Calculated properties

intermetallic Rh2Cu3 (space group R-3m, #166) | DFT-r2SCAN | volume: 13 Å³/atom
YNaSeTe (space group R3m, #160) | DFT-r2SCAN | volume: 28 Å³/atom
Ti4PAsBi2 (space group P2/m, #10) | DFT-PBEsol | lowest optical phonon at the zone centre (negative if imaginary): 60.35 cm⁻¹
cuprite (Cu2O), (111) plane strained biaxially by +3% | DFT-PBEsol (remark: without LO-TO splitting) | top optical phonon: 646 cm-1; vs experiment: unstrained Cu2O (cuprite, Pn-3m): highest zone-centre phonon = 605 cm⁻¹ (single crystal, infrared reflectance with Kramers-Kronig transformation)
Ba2NF (space group R-3m, #166), under 6 GPa | DFT-PBEsol (remark: doubtful) | mean electronic relative permittivity: 5.726 | long-wavelength refractive index (mean over directions): 2.393
B2BrI5 (space group Pm, #6) | HSE06+D3 | lattice constant a: 7.139 Å | lattice constant b: 7.670 Å | lattice constant c: 7.176 Å | density: 3.581 g/cm³ | mean distance to the nearest neighbour: 2.057 Å | β of the conventional cell: 119.7 °
zirconium nitride (Zr3N2) (space group R-3m, #166) | DFT-HSE06 | volume: 14 Å³/atom
scandium indium gallium nitride (Sc4In2GaN7) (space group R3m, #160) | PET-MAD-S 1.6+D3(BJ) (machine-learned potential) | lowest optical phonon at the zone centre (negative if imaginary): 68.80 cm⁻¹ | mean lattice thermal conductivity at 300 K: 6.656 W/(m K) | lattice thermal conductivity across the c axis at 300 K: 7.351 W/(m K) | lattice thermal conductivity along the c axis at 300 K: 5.264 W/(m K) | mean lattice thermal conductivity at 300 K with a single isotope of each element: 6.665 W/(m K)
cobalt nickel vanadium silicide (CoNi3V2Si6) (space group Fmm2, #42) | DFT-PBEsol | energy of formation: -0.5 eV/atom
Sn6SiO8 (space group F-43m, #216), [110]–[001] shear strain: +3.38% | DD-r²SCANH+SOC | calculated smallest direct gap: 3.316 eV
ZrHfPbCaO6 (space group Cm, #8) | DFT-HSE06 (remark: doubtful: the cell and its end members may not have kept one structure) | energy of mixing from CaPbHf2O6 and CaPbZr2O6 in the Imm2 structure: 0.034 meV/atom
intermetallic Ag2CoSn (space group P6_3/mmc, #194) | PBEsol+DMFT | calculated band gap: 0.0 eV